Simulation summary

## Ti8WSb2 (space group Immm)
r²SCAN results
volume: 18.0 Å³ per atom

## Ba2La2NiW2O12 (space group R-3m)
r2SCAN+U results
volume: 13.3 Å³ per atom

## Ga2ZnNiSc4 (space group R-3m, rhombohedral)
r²SCAN results
volume: 17.8 Å³ per atom

## HfRbCsSe3 (space group C2/c, monoclinic)
r2SCAN+rVV10 results
volume: 35.2 Å³ per atom

## Rh3K2S4 (space group Fmmm, orthorhombic)
r²SCAN results
volume: 22.5 Å³ per atom

## TiLi2Cl6 (space group R-3, rhombohedral)
r2SCAN+rVV10 results
volume: 20.9 Å³ per atom

## Ta4C2AsP (space group P-6m2, hexagonal)
r²SCAN results
volume: 13.8 Å³ per atom

## Al2In4Sr3 (space group C2/m, monoclinic)
r²SCAN results
volume: 29.2 Å³ per atom

## NpNa3O4 (space group Fmmm, orthorhombic)
r2SCAN+U results
volume: 13.2 Å³ per atom
lab value: volume 13.41 Å³/atom (298 K, diffraction)

## NbTi2Sr3O9 (space group P-3m1, trigonal)
r2SCAN+U results
volume: 12.4 Å³ per atom

## La6InGa5 (space group Immm)
r²SCAN results
volume: 27.6 Å³ per atom

## Pt3Fe2W (space group P4/mmm, tetragonal)
r²SCAN results
volume: 14.4 Å³ per atom

## GaZnAuNb (space group Pmmm, orthorhombic)
r²SCAN results
volume: 16.0 Å³ per atom

## PdNi3TiZr2As4 (space group Pm, monoclinic)
r²SCAN results
volume: 16.0 Å³ per atom

## TmVO4 (space group I41/amd)
r²SCAN results
volume: 12.8 Å³ per atom
lab value: volume 12.66 Å³/atom (diffraction)

## Mo2DySbO9 (space group C2/c, monoclinic)
r²SCAN results
volume: 15.5 Å³ per atom

## AgAuBi6 (space group R-3)
r2SCAN+rVV10 results
volume: 28.6 Å³ per atom

## AlWTi2 (space group P4/mmm, tetragonal)
r²SCAN results
volume: 16.1 Å³ per atom

## ReLi2H9 (space group Cm, monoclinic)
r²SCAN results
volume: 8.2 Å³ per atom

## TlLuMnSe3 (space group Cmcm)
r2SCAN+rVV10 results
volume: 26.0 Å³ per atom

## V3Cd4KO12 (space group Cc, monoclinic)
r²SCAN results
volume: 14.0 Å³ per atom

## C8H8N2O (space group P-1, triclinic)
r2SCAN+rVV10 results
volume: 8.8 Å³ per atom
lab value: volume 9.66 Å³/atom (293 K, diffraction)

## Bi3Sr10Sb3 (space group P-62m, hexagonal)
r2SCAN+rVV10 results
volume: 37.0 Å³ per atom

## In2ScKBr6 (space group R-3, rhombohedral)
r2SCAN+rVV10 results
volume: 34.1 Å³ per atom

## BiHoRb2S4 (space group P2/m, monoclinic)
r2SCAN+rVV10 results
volume: 27.5 Å³ per atom

## Zn3Mg2Ba (space group Cmcm, orthorhombic)
r²SCAN results
volume: 23.7 Å³ per atom

## Sb2SeBr (space group R-3m, rhombohedral)
r2SCAN+rVV10 results
volume: 31.2 Å³ per atom

## Ir5CoFe6 (space group Immm, orthorhombic)
r²SCAN results
volume: 13.3 Å³ per atom

## V2HfLi3Se6 (space group C2/m, monoclinic)
r²SCAN results
volume: 19.4 Å³ per atom

## InKCs2Br6 (space group P21/c, monoclinic)
r2SCAN+rVV10 results
volume: 37.2 Å³ per atom

## Ba8Y4CuW3O24 (space group I4/mmm)
r²SCAN results
volume: 15.0 Å³ per atom

## Pr2MgGe2 (space group P4/mbm)
r²SCAN results
volume: 25.1 Å³ per atom
lab value: volume 24.42 Å³/atom (diffraction)